ZrWS₂ (Pmm2) (uniaxially strained by -1% along [010]) was studied in PET-MAD-S 1.6 (machine-learned potential), where its volume per atom equals 15.9 Å^3/atom.

Within r2SCAN, cubic perovskite BaMoO₃ (P = 2 GPa) is found to have a volume per atom of 13.1 Å^3/atom.

BaCo2Bi2O (P4/mmm) (-0.75% biaxial strain in the (001) plane) was studied in PBE, where its theoretical Eg equals 0.00 eV.

In the lab, Si0.5Ge0.5 (diamond-type random alloy, Fd-3m) shows a highest zone-centre phonon of 490 cm⁻¹ (film, 300 K, Raman scattering). Within r2SCAN, 2H-Si₀.₅Ge₀.₅ (biaxially strained by +2.4% in the (10-10) plane) (remark: without LO-TO splitting) is found to have a highest Γ-point phonon frequency of 405 cm^-1.

NaZnAs (P4/nmm) was studied in PBEsol, where its enthalpy of formation equals -0.40 eV atom⁻¹.

Sn3TeSe5 (P3m1) was studied in optB86b-vdW, where its enthalpy of formation equals -0.32 eV atom⁻¹.

PdRu₃Si₄ (Amm2) was studied in MACE-MPA-0 (machine-learned potential), where its softest optical mode frequency at q = 0 (negative if unstable) equals 69.02 cm^-1.

HfTaSi₂ (Cmmm) was studied in LDA, where its Fermi-surface average of vF equals 5.218 10⁵ m/s.

Within PBE, a freestanding sheet of GeSe is found to have a softest optical mode frequency at q = 0 (negative if unstable) of 73.76 cm^-1.

Within rSCAN, cubic Laves phase HfNi₂ is found to have a DOS within ~0.2 eV of EF of 0.572 states/eV per atom.

LiGaW₂O₈ (P2/c) ([001], [010] shear strain component = +3%) was studied in LDA, where its theoretical Eg equals 2.99 eV.

Measurements on ZnS (P63mc) find a volume of 19.81 Å³/atom (diffraction). Within r2SCAN, wurtzite ZnS (P63mc) is found to have a volume per atom of 19.6 Å^3/atom.

Within r2SCAN, CaCoF₅ (C2/c) is found to have a largest local spin magnetic moment μ_spin of 3.230 μ_B.

As measured, unstrained MgZn (phase not stated) has a band gap of 0 eV (metallic, no gap). Within LDA, MgZn (P63/mmc) (-1% biaxial strain in the (0001) plane) is found to have a theoretical Eg of 0.00 eV.

Within r2SCAN, Ag₂CuIn (P3m1) (P = 6 GPa) is found to have a change in cell volume of -6.066 %.

Within PBE, La₃Mn₄Pb₄ (I-42m) is found to have a largest local spin magnetic moment μ_spin of 2.680 μ_B.

Within EAM (force field), Fe₂Co₂Ni (C2/m) is found to have a volume per atom of 11.2 Å^3/atom.

Within optB88-vdW, calcite-type VBO₃ is found to have a DOS within ~0.2 eV of EF of 0.429 states/eV per atom, a spin polarization near the Fermi level of 100 % and a largest local spin magnetic moment μ_spin of 1.898 μ_B.

PdAs2 (Pa-3) was studied in PBE (remark: without LO-TO splitting), where its highest Γ-point phonon frequency equals 249 cm^-1.

Within Tersoff (force field), GeSi5 (Imm2) (+3.6% shear strain between [100] and [001]) is found to have an E_strain of 5.709 meV/atom and a shearing stress of 2.489 GPa.

AlBNP (P3m1) (biaxially strained by -1% in the (0001) plane) was studied in PET-OMat-S (machine-learned potential), where its volume per atom equals 11.4 Å^3/atom.

ScLuF₆ (P2/m) was studied in PBEsol, where its shear modulus (VRH average) equals 43.17 GPa, its E_VRH equals 113.0 GPa, its Hill-averaged Poisson ratio equals 0.309, its isotropic aggregate VP equals 5.375 km/s and its vt (polycrystal) equals 2.826 km/s.

MnP-type NiSi (Pnma) was studied in PET-OMat-S (machine-learned potential), where its softest optical mode frequency at q = 0 (negative if unstable) equals 156.5 cm^-1.

PdO (P42/mmc) (on the lattice of NiO) was studied in r2SCAN, where its DOS within ~0.2 eV of EF equals 0.048 states/eV per atom.